Sn3Ag2Au4 (C2/m) by BEEF-vdW → density of states N(E) averaged over approximately EF ± 0.4 eV 0.327 states/eV per atom
AlInSr3Si2(010) (Imm2), t_film = 9.5 Å by r2SCAN → density of states N(E) averaged over approximately EF ± 0.2 eV 0.477 states/eV per atom
V3B2 (P4/mbm) by r2SCAN → cell volume per atom 9.8 Å3/atom [observed: volume = 10.02 Å³/atom (diffraction)]
Al3Mo5(001) (I4/mcm), t_film = 11.1 Å by PBEsol → E_surf 2.54 J m⁻²
Cs2OsCl5Br (I4mm) by HSE06 → highest spin moment of any atom 1.576 Bohr magnetons
AsS2 (C2), sheet, 3 layers by HISS → ionization energy 6.56 eV
InBi2S4I (C2/m), substitutional antimony on the sulfur site (Sb(S)) (next to 1 Bi and 2 In), on 1 of 24 sublattice sites by SevenNet-l3i5 (machine-learned potential) → ΔE_sub 1.63 eV
Al6B2N2AsP5 (P1) by PET-OMat-S (machine-learned potential) → modulus of rigidity (Hill average) 58.26 GPa, modulus of elasticity (Hill average) 146.1 GPa, highest zone-center phonon frequency of the computed cell 728.9 cm⁻¹, ΔH_mix relative to Al3BNP3 (Cm) and Al3BNAs3 (Cm) -19.73 meV per atom, isotropic Poisson ratio (VRH) 0.254, isotropic aggregate VP 7.872 km s⁻¹
4H-lead iodide, 2D sheet, 4 ML by LDA → ionization energy 6.43 eV
Co7Rh5 (P3m1), substitutional silver on the rhodium site (Ag(Rh)) (site 4 of 5), 20% Ag doping by HISS → highest spin moment of any atom 2.315 Bohr magnetons
InZnHf4C2 (P-6m2), substitutional germanium on the indium site (Ge(In)), on 1 of 4 sublattice sites by r²SCAN+SOC (remark: doubtful: it includes the strain energy of another functional's geometry) → ΔE_sub -0.14 eV
Sn3PdPt2La2Ca(110) (Amm2), t_film = 7.9 Å by vdW-DF2 (remark: doubtful: it includes the strain energy of another functional's geometry) → E_surf 0.92 J m⁻²